Simulation summary

BeGa2O4 in P-3m1
functional: DFT-r2SCAN
electron density-of-states effective mass: 0.36 mₑ
electron effective mass in the lightest direction: 0.32 mₑ
electron effective mass in the heaviest direction: 0.48 mₑ
splitting between the lowest and next conduction bands at the conduction band minimum: 3.20 eV
DOS effective mass m_d* for holes: 1.24 mₑ
minimum eigenvalue of the hole effective-mass tensor: 1.14 mₑ

GeLi2O6Te in No. 146
functional: DFT-r2SCAN
electron density-of-states effective mass: 0.56 mₑ
electron effective mass in the lightest direction: 0.50 mₑ
electron effective mass in the heaviest direction: 0.76 mₑ
splitting between the lowest and next conduction bands at the conduction band minimum: 3.20 eV
DOS effective mass m_d* for holes: 17.63 mₑ
minimum eigenvalue of the hole effective-mass tensor: 4.37 mₑ

MnAlSi in Fdd2
functional: r²SCAN+rVV10
electron density-of-states effective mass: 2.26 mₑ
electron effective mass in the lightest direction: 0.53 mₑ
electron effective mass in the heaviest direction: 2.76 mₑ
splitting between the lowest and next conduction bands at the conduction band minimum: 0.93 eV
DOS effective mass m_d* for holes: 2.37 mₑ
minimum eigenvalue of the hole effective-mass tensor: 1.13 mₑ

2H-WSe2 in P63/mmc
functional: DFT-r2SCAN
electron density-of-states effective mass: 1.65 mₑ
electron effective mass in the lightest direction: 0.47 mₑ
electron effective mass in the heaviest direction: 0.53 mₑ
splitting between the lowest and next conduction bands at the conduction band minimum: 0.88 eV
r2SCAN DOS effective mass of holes: 0.85 mₑ
minimum eigenvalue of the hole effective-mass tensor: 0.77 mₑ
experimental value: WSe2 (monolayer, P63/mmc): hole mass = 0.45 m_e (monolayer, temperature dependence of Shubnikov-de Haas oscillation amplitude)

AsI3 in P63/mmc
functional: r²SCAN+D4
electron density-of-states effective mass: 8.56 mₑ
smallest vertical gap to the next band up among states near the conduction band edge: 0.00 eV
electron effective mass in the lightest direction: 0.39 mₑ
electron effective mass in the heaviest direction: 22 mₑ
splitting between the lowest and next conduction bands at the conduction band minimum: 0.12 eV
DOS effective mass m_d* for holes: 2.39 mₑ

KFeS2 (potassium iron sulfide) in No. 15
functional: DFT-r2SCAN
electron density-of-states effective mass: 5.89 mₑ
electron effective mass in the lightest direction: 2.23 mₑ
electron effective mass in the heaviest direction: 24.12 mₑ
splitting between the lowest and next conduction bands at the conduction band minimum: 0.12 eV
DOS effective mass m_d* for holes: 2.30 mₑ
minimum eigenvalue of the hole effective-mass tensor: 0.76 mₑ

cubic CdS in No. 216
functional: DFT-r2SCAN
electron density-of-states effective mass: 0.16 mₑ
electron effective mass in the lightest direction: 0.17 mₑ
electron effective mass in the heaviest direction: 0.17 mₑ
splitting between the lowest and next conduction bands at the conduction band minimum: 5.00 eV
DOS effective mass m_d* for holes: 2.36 mₑ
minimum eigenvalue of the hole effective-mass tensor: 0.88 mₑ
experimental value: CdS (P63mc): electron mass = 0.2 m_e (0 K); CdS (wurtzite, zincblende): hole mass = 0.8 m_e (300 K)

Ga3AsP2 in Imm2
functional: DFT-r2SCAN
electron density-of-states effective mass: 1.12 mₑ
electron effective mass in the lightest direction: 0.26 mₑ
electron effective mass in the heaviest direction: 0.37 mₑ
splitting between the lowest and next conduction bands at the conduction band minimum: 0.61 eV
DOS effective mass m_d* for holes: 0.734 mₑ
minimum eigenvalue of the hole effective-mass tensor: 0.235 mₑ

Li2BaSnS4 (lithium barium tin sulfide) in No. 121
functional: r²SCAN+rVV10
electron density-of-states effective mass: 0.60 mₑ
electron effective mass in the lightest direction: 0.57 mₑ
electron effective mass in the heaviest direction: 0.66 mₑ
splitting between the lowest and next conduction bands at the conduction band minimum: 1.69 eV
DOS effective mass m_d* for holes: 1.04 mₑ
minimum eigenvalue of the hole effective-mass tensor: 0.87 mₑ

BaO7Te2Zn in No. 40
functional: DFT-r2SCAN
electron density-of-states effective mass: 3.05 mₑ
electron effective mass in the lightest direction: 0.48 mₑ
electron effective mass in the heaviest direction: 4.54 mₑ
splitting between the lowest and next conduction bands at the conduction band minimum: 0.81 eV
DOS effective mass m_d* for holes: 3.67 mₑ
minimum eigenvalue of the hole effective-mass tensor: 0.66 mₑ

LuGaSiO5 in Pbam
functional: DFT-r2SCAN
electron density-of-states effective mass: 0.50 mₑ
electron effective mass in the lightest direction: 0.46 mₑ
electron effective mass in the heaviest direction: 0.55 mₑ
splitting between the lowest and next conduction bands at the conduction band minimum: 0.67 eV
DOS effective mass m_d* for holes: 6.10 mₑ
minimum eigenvalue of the hole effective-mass tensor: 1.57 mₑ

LiCaFeAs2 (lithium calcium iron arsenide) in No. 14
functional: DFT-r2SCAN
electron density-of-states effective mass: 1.19 mₑ
electron effective mass in the lightest direction: 0.84 mₑ
electron effective mass in the heaviest direction: 2.30 mₑ
splitting between the lowest and next conduction bands at the conduction band minimum: 0.09 eV
DOS effective mass m_d* for holes: 0.82 mₑ
minimum eigenvalue of the hole effective-mass tensor: 0.39 mₑ

ellisite (AsS3Tl3)
functional: DFT-r2SCAN
electron density-of-states effective mass: 0.48 mₑ
electron effective mass in the lightest direction: 0.44 mₑ
electron effective mass in the heaviest direction: 0.57 mₑ
splitting between the lowest and next conduction bands at the conduction band minimum: 0.93 eV
DOS effective mass m_d* for holes: 1.14 mₑ
minimum eigenvalue of the hole effective-mass tensor: 0.75 mₑ

beta-CuI in No. 164
functional: r²SCAN+D4
electron density-of-states effective mass: 0.26 mₑ
smallest vertical gap to the next band up among states near the conduction band edge: 1.25 eV
electron effective mass in the lightest direction: 0.19 mₑ
electron effective mass in the heaviest direction: 0.31 mₑ
splitting between the lowest and next conduction bands at the conduction band minimum: 1.34 eV
DOS effective mass m_d* for holes: 3.94 mₑ
experimental value: CuI (F-43m): electron mass = 0.3 m_e (from emission band temperature shift, exciton-electron collision emission)

Na2O2 (sodium oxide) in No. 189
functional: DFT-r2SCAN
electron density-of-states effective mass: 0.85 mₑ
electron effective mass in the lightest direction: 0.40 mₑ
electron effective mass in the heaviest direction: 1.29 mₑ
splitting between the lowest and next conduction bands at the conduction band minimum: 0.62 eV
DOS effective mass m_d* for holes: 5.84 mₑ
minimum eigenvalue of the hole effective-mass tensor: 2.17 mₑ

S2Si in No. 137
functional: r²SCAN+rVV10
electron density-of-states effective mass: 0.59 mₑ
electron effective mass in the lightest direction: 0.29 mₑ
electron effective mass in the heaviest direction: 2.54 mₑ
splitting between the lowest and next conduction bands at the conduction band minimum: 0.29 eV
DOS effective mass m_d* for holes: 5.72 mₑ
minimum eigenvalue of the hole effective-mass tensor: 0.64 mₑ